First-principles data

Formula; Symmetry; System; Method; Remark; Result; expt.
tetragonal intermetallic NbNi12Ga3(114) slab; P4/mmm; -; r2SCAN; -; E_vac − EF 4.9 eV; -
orthorhombic ScRhGe (scandium rhodium germanide); Pnma; -; r²SCAN+rVV10; -; "ρ_calc 7.40 g/cm^3; ΔE vs. competing phases -60 meV atom⁻¹; E_coh per atom 5.75 eV/atom; DOS(EF) 0.33 per eV per atom"; -
tetragonal TcGaSi (technetium gallium silicide); I4mm; -; r2SCAN; -; mean atomic volume 14 Å^3/atom; -
hexagonal intermetallic Zr6MnBi2(11-20) slab; P-62m; -; r2SCAN; -; E_surf 1.3 J m-2; -
cubic intermetallic MnCo3(111) slab; Pm-3m; -; r2SCAN; -; r²SCAN adsorption energy of O -0.716 eV; -
triclinic Ga2Se5 (gallium selenide); P-1; -; r²SCAN+rVV10; -; "ρ_calc 4.96 g/cm^3; E_coh per atom 3.27 eV/atom"; -
Lu2GeO5; C2/c; -; r2SCAN; -; enthalpy of formation -3.1 eV/atom; -
tetragonal CoF2 (cobalt fluoride); P42/mnm; -; r²SCAN+U; -; "shear modulus 31 GPa; Young's modulus (Y) 86 GPa"; shear modulus 39.22 GPa (rutile, 298 K, Hill average from single-crystal elastic constants, resonance)
orthorhombic LaMgI5 (lanthanum magnesium iodide); Cmcm; -; r²SCAN+rVV10; -; enthalpy of formation -1.5 eV/atom; -
tetragonal CrTiSbO6; P42nm; -; r²SCAN+U; -; "ρ_calc 5.47 g/cm^3; ΔE vs. competing phases 2 meV atom⁻¹"; -
trigonal Ba3Sr2Ca4Mg3Si6O24; P3; -; r2SCAN; -; net magnetic moment μ 0.0 Bohr magnetons per atom; -
orthorhombic CeTc4P2 (cerium technetium phosphide); Cmmm; -; r2SCAN; -; "ρ_calc 8.87 g/cm^3; ΔE vs. competing phases -67 meV atom⁻¹; E_coh per atom 5.91 eV/atom; DOS(EF) 0.78 per eV per atom"; -
Mg8Hg16Cd7ZnS32; I-42m; -; HSEsol; -; theoretical band gap Eg 1.7 eV; -
orthorhombic ThNi5Si3 (thorium nickel silicide); Pnma; (001) facet, non-spin-polarized; r2SCAN; -; E_vac − EF 4.1 eV; -
orthorhombic intermetallic Y2Ni9Ga; Cmmm; -; r2SCAN; -; mean atomic volume 14 Å^3/atom; -
tetragonal Al2GeSe; P-4m2; -; r²SCAN+rVV10; -; net magnetic moment μ 0.0 Bohr magnetons per atom; -
orthorhombic TiGe2 (titanium germanide); Cmcm; -; r2SCAN; -; mean atomic volume 16 Å^3/atom; TiGe2 (Fddd): volume 15.97 Å³/atom (diffraction)
Pu3Sb4; I-43d; -; r²SCAN+rVV10; -; mean atomic volume 28 Å^3/atom; -
tetragonal intermetallic Ca5Ag3; I4/mcm; -; r2SCAN; -; "shear modulus 13 GPa; Young's modulus (Y) 35 GPa"; -
CrB-type ScSi(010) slab; -; -; r2SCAN; -; r2SCAN molecular adsorption energy of NH3 -0.91 eV; -
rhombohedral intermetallic Li8In3(0001) slab; R-3m; -; r2SCAN; -; E_surf 0.6 J m-2; -
orthorhombic KMgAsO4; Pna21; -; HSE06; -; theoretical band gap Eg 5.5 eV; -
triclinic Zr7O8N4; P1; Br_i center; r2SCAN; with the framework broken; interstitial bromine binding energy -5.01 eV; -
triclinic As16S17; P1; -; the Bethe-Salpeter equation (on r²SCAN's bands); -; "BSE binding energy of the lowest singlet exciton 0.369 eV; energy of the first non-dark singlet exciton relative to the lowest singlet 0.000 meV; singlet–triplet exchange splitting of the lowest exciton 221.4 meV"; -